First-principles data

At the RPBE level, alpha-hafnium shows an atomic volume of 23.2 Å3/atom. When Hf (P63/mmc) is measured, the volume is 22.38 Å³/atom (diffraction). At the PET-OMat-S (machine-learned potential) level, As1 Bi1 Li2 Mg2 (space group #25) (SL with (m, n) = (3, 3)) shows a formation energy per atom of -0.50 eV/atom. At the PET-MAD-S 1.6 (machine-learned potential) level, Cd1 Hf1 Pd1 Zn1 (space group #47) shows a bulk modulus B0 of 116 GPa. At the DFT-PBEsol level, As1 C1 Cs1 Lu1 Sc1 (space group #99) (SL with (m, n) = (1, 1)) shows an atomic volume of 30.2 Å3/atom. At the PBE+D3(BJ) level, a sheet of gallium(II) selenide shows an a-axis lattice constant of 3.776 Å, an average nearest-neighbor distance of 2.469 Å and a thickness between the outermost atoms of 4.835 Å. According to RPBE, As1 Bi1 Cd4 Cl2 (space group #156) (SL with (m, n) = (1, 1)) has an atomic volume of 36.4 Å3/atom. According to vdW-DF-cx, Zr4CN3 (space group C2/m) has a density of electronic states g(E) within roughly 0.4 eV on either side of the Fermi level of 0.288 states/eV per atom. According to DFT-PBEsol, C2 Mo1 Si1 (space group #186) has a mass density of 5.347 g/cc, an average nearest-neighbor distance of 1.925 Å, an a-axis lattice constant of 3.091 Å, a c-axis length of 11.12 Å and an average distance from Mo to its 4 nearest neighbors of 2.039 Å. According to DFT-PBEsol, Se1 Te1 Ti1 (space group #156) has a calculated band gap Eg of 0.00 eV. According to PW91, Co1 Ni2 Pt1 (space group #10) has a total magnetic moment per atom of 0.84 μ_B/atom. At the DFT-PBEsol level, a sheet of Bi1 Sb1 Sn1 Te4 (bilayer, one layer rotated by 180°, Te directly above Sb) shows a calculated band gap Eg of 0.44 eV. At the DFT-PBE level, ordered Sn0.5Ge0.5S (space group #8) shows an a-axis lattice constant of 7.184 Å, a cell length b of 3.954 Å, a c-axis length of 6.871 Å, a mass density of 4.585 g/cc, an average nearest-neighbor distance of 2.612 Å and a β (conventional cell) of 108.6 degrees. According to LDA (VWN), a sheet of vanadium ditelluride (two monolayers stacked with a 180° twist, tellurium above tellurium) has a total magnetic moment per atom of 0.11 μ_B/atom. According to MACE-MPA-0 (machine-learned potential), NiPtPd2Si4 (space group P-1) (2 + 2 superlattice) has an atomic volume of 14.2 Å3/atom. According to PET-OMAD-S (machine-learned potential), ordered ScVAl0.5Ga0.5As (space group #6) (SL with (m, n) = (1, 1)) has an atomic volume of 16.2 Å3/atom. At the DFT (LDA) level, a sheet of ferrous bromide shows an electron work function of 5.38 eV. At the DFT-PBE level, ordered TiTa0.5Nb0.5SiGe (space group #25) (SL with (m, n) = (2, 2)) shows a formation energy per atom of -0.34 eV/atom. According to DFT-PBE, ordered In0.5Al0.25Ga0.25Sb (space group #160) (SL with (m, n) = (2, 2)) has a mass density of 5.075 g/cc, an average nearest-neighbor distance of 2.741 Å, an a-axis lattice constant of 4.549 Å, a c-axis length of 89.12 Å, an average distance from Ga to its 4 nearest neighbors of 2.738 Å and an average distance from Al to its 4 nearest neighbors of 2.737 Å. According to DFT (LDA), GaNiZn2Sb2 (space group P-4m2) (1 + 1 superlattice) (remark: doubtful: it includes the strain energy of another functional's geometry) has a formation energy per atom of 0.02 eV/atom. According to LDA+SOC, a sheet of niobium disulphide (double layer, 180° relative rotation, S facing a hollow of the other layer) has a density of electronic states g(E) within roughly 0.2 eV on either side of the Fermi level of 0.820 states/eV per atom. At the DFT-PBE level, NaAgCl2 (space group P4/mmm) (1 + 1 superlattice) shows a hole effective mass (harmonic mean over directions) of 0.741 m_e, a polycrystalline shear modulus in the Voigt-Reuss-Hill approximation of 11.88 GPa, a Young's modulus (Voigt–Reuss–Hill average) of 31.83 GPa, an isotropic Poisson ratio (VRH) of 0.340, a longitudinal wave velocity of the polycrystalline aggregate of 3.640 km s⁻¹ and a polycrystalline transverse sound velocity of 1.794 km s⁻¹. At the DFT (LDA) level, a sheet of PbSe (two layers, parallel, Pb over Se) (remark: doubtful) shows an ionization potential of 6.36 eV. At the rev-vdW-DF2 level, Sn2Ge2SSe3 (space group Pm) (4 + 4 superlattice) (remark: doubtful: the k-points may have missed a band edge, or a crossing of bands) shows a calculated band gap Eg of 0.61 eV. According to PET-OMat-S (machine-learned potential), a sheet of titanium diselenide (remark: doubtful: it includes the strain energy of another functional's geometry) has a formation energy per atom of -1.11 eV/atom.